| Compound | Symmetry | Case | Method | Remark | Result | experiment |
|---|---|---|---|---|---|---|
| wolframite-type scandium tantalate | - | -1.2% [010] uniaxial strain | PBEsol | doubtful | conduction-band effective mass 1.73 m0 | - |
| KHBr2 | R-3m, rhombohedral | - | AM05 | - | min. optical phonon freq. at Γ (imag. as negative) 47.67 cm^-1 | - |
| NiZn7 | Fm-3m, cubic | - | SCAN | - | density of states within about 0.2 eV of the Fermi energy 0.231 states/eV per atom | - |
| C6H18Cl4P2Si | P21/c, monoclinic | under an applied pressure of 0.5 GPa | rVV10 | doubtful | conduction-band effective mass 2.52 m0 | - |
| YPd2Sn2 | I4/mmm, tetragonal | - | r2SCAN | - | optical reflectance for 589 nm light 43.16 %; 589 nm refractive index 1.989; optical extinction coefficient at a wavelength of 589 nm 2.250; 193 nm refractive index 1.462; optical extinction coefficient at a wavelength of 193 nm 1.852 | - |
| Ca2Ag | I4/mcm | - | BLYP | - | calculated electronic band gap 0.00 eV | - |
| CoPtTi2Si4 | Pm | on the lattice of CoPtNi2Si4 | r²SCAN+rVV10 | - | calculated electronic band gap 0.00 eV | - |
| Au3Cu | I4/mmm, tetragonal | - | PBEsol | - | bulk modulus K 173 GPa | - |
| L10 PdFe | P4/mmm | - | EAM (force field) | not the ground state | mean atomic volume 13.4 Å³ per atom | - |
| orthorhombic antiperovskite Sr3SiO | - | - | LDA | doubtful: the gap is so narrow that the bands may be inverted | harmonic mean of the directional hole effective masses 0.129 m0 | - |
| o-silicon phosphide | - | - | HSE12s | - | calculated electronic band gap 1.79 eV | band gap = 1.71 eV |
| Ca2AuO2I | R-3m, rhombohedral | ε_biax = +1.5% in the (10-10) plane | TASK | - | calculated smallest direct gap 3.909 eV | - |
| KZn2I5 | C2, monoclinic | - | PBEsol | without LO-TO splitting | maximum zone-center phonon frequency (no LO-TO splitting) 205 cm^-1 | - |
| Al2SiO5 | Pnnm | at 8 GPa | GW (G₀W₀@HSE06) | - | calculated smallest direct gap 8.404 eV; median photon energy of the optical transitions 17.17 eV | Al2SiO5 (andalusite, Pnnm) at ambient pressure: band gap = 9.2 eV (300 K, normal-incidence specular reflectance) |
| Ru4IrCo | P3m1, trigonal | -1.6% [11-20] uniaxial strain | PBEsol | - | average lateral strain 0.387 % | - |
| LiVRhTl | F-43m | - | vdW-DF-C09 | - | mean atomic volume 15.1 Å³ per atom | - |